Calculated properties

Task: estimate the AM05 result for WNi7 (Fm-3m).
Answer: density of states within about 0.2 eV of the Fermi energy 1.109 states/eV per atom and maximum site-projected spin moment 0.003 Bohr magnetons

Task: estimate the r²SCAN+SOC result for L10 VRh (ε_[100] = +1%, uniaxial).
Answer: density of states within about 0.2 eV of the Fermi energy 1.054 states/eV per atom, average electron speed at the Fermi level 4.443 10⁵ m/s, E(ε) − E(0) 1.326 meV atom⁻¹ and tension-positive uniaxial stress 3.170 GPa

Q: What does SCAN+rVV10 give for CrRh2S4 (Fd-3m)?
A: The maximum site-projected spin moment is 3.177 Bohr magnetons.

Q: What does DFT-r2SCAN give for In2B6N5P3 (P3m1)?
A: The ΔH_f is -0.1 eV atom⁻¹.

Task: estimate the DFT-HSE06 result for CdInGaGeN4 (I-4).
Answer: a 4.835 Å, cell parameter along the c axis 8.991 Å, mass per unit volume 6.725 g/cm^3, average nearest-neighbor distance 1.959 Å, smallest first-neighbour distance of nitrogen 1.862 Å and distance from N to its farthest first-shell neighbor 2.249 Å

Task: estimate the MACE-MPA-0 (machine-learned potential) result for CdSnMg2O4 (Pmm2).
Answer: atomic volume 18 Å^3/atom

Q: What does DFT-PBEsol give for Ti3Ir2NiPb2Si (Amm2)?
A: The density of states within about 0.2 eV of the Fermi energy is 0.837 states/eV per atom.

Q: What does DFT-r2SCAN give for Mo3Co4Sn2 (P-3m1) ([1-100], [0001] shear strain component = +1.12%)?
A: The density of states within about 0.2 eV of the Fermi energy is 0.569 states/eV per atom, the spin polarisation in the vicinity of the Fermi level is 26.67 %, the maximum site-projected spin moment is 1.672 Bohr magnetons, the E(ε) − E(0) is 0.401 meV atom⁻¹ and the shear stress τ is 0.794 GPa.

Task: estimate the DFT (LDA) result for Rb2KHg3Bi2 (R-3m) (remark: doubtful: it includes the strain energy of another functional's geometry).
Answer: ΔH_f -0.2 eV atom⁻¹

Task: estimate the OFR2 result for TiPdGe (F-43m).
Answer: atomic volume 17 Å^3/atom
Measurements on TiPdGe (P-62m) find a volume of 15.52 Å³/atom (293 K, diffraction).

Task: estimate the r²SCAN+D3(BJ) result for Sr2CuO3 (distrontium copper trioxide) (Immm).
Answer: density of states within about 0.2 eV of the Fermi energy 0.116 states/eV per atom

Q: What does MACE-MPA-0 (machine-learned potential) give for Na3Cu3P2Se2S6 (P1)?
A: The atomic volume is 22 Å^3/atom.

Task: estimate the HISS result for PtCu3Al4 (Im-3m).
Answer: theoretical band-gap energy 0.0 eV

Q: What does rev-vdW-DF2 give for Mo2SSe3 (P3m1) (+1.5% biaxial strain in the (0001) plane) (remark: without LO-TO splitting)?
A: The maximum zone-center phonon frequency (no LO-TO splitting) is 417 cm-1.

Task: estimate the DFT-PBEsol result for LaCrC2 (Amm2) (under 4 GPa).
Answer: distance from C to its farthest first-shell neighbor 1.439 Å and (V − V_0)/V_0 -2.714 %

Task: estimate the DFT-PBEsol result for AgZnVO4 (I-4).
Answer: atomic volume 15 Å^3/atom